vdW-DF3-opt2 gives rhombohedral WS2 a mean atomic volume of 18 Å3/atom. In the lab, it shows a volume of 17.74 Å³/atom (diffraction). r2SCAN+rVV10 predicts that BaAc2GeSe2 [Pmma] has a mean atomic volume of 34 Å3/atom. r²SCAN gives Zr5TiN4 [Cm] a mean atomic volume of 14 Å3/atom. r²SCAN predicts that Sc(SH)S [P3m1] has a mean atomic volume of 19 Å3/atom. r²SCAN predicts that La4Si4O13 [P-1] has a mean atomic volume of 14 Å3/atom. r²SCAN gives PbBi7V8O32 [P1] a mean atomic volume of 13 Å3/atom. r²SCAN gives LuGaO3 [R3c] a mean atomic volume of 11 Å3/atom. r2SCANh gives PbTi2O5 [Pnma] (no spin) a mean atomic volume of 13 Å3/atom. r²SCAN predicts that Ca2Bi2O7 [P3_121] has a mean atomic volume of 14 Å3/atom. r2SCAN+U gives Ni31MnO32 [Pmmm] a mean atomic volume of 9 Å3/atom. r²SCAN gives Ti3Si4Se [I-4m2] a mean atomic volume of 15 Å3/atom. r2SCAN+rVV10 predicts that K2Si4O9 [P63/m] has a mean atomic volume of 12 Å3/atom. Measurements on it find a volume of 12.00 Å³/atom (diffraction). r²SCAN predicts that PbHfO4 [P2/c] has a mean atomic volume of 13 Å3/atom. r²SCAN gives Ta2WAu [Fm-3m] a mean atomic volume of 17 Å3/atom. r²SCAN predicts that Li2AgMg2In3S8 [P-4] has a mean atomic volume of 23 Å3/atom. r2SCAN+D4 gives Ti4Sb7Se17 [P3] a mean atomic volume of 26 Å3/atom.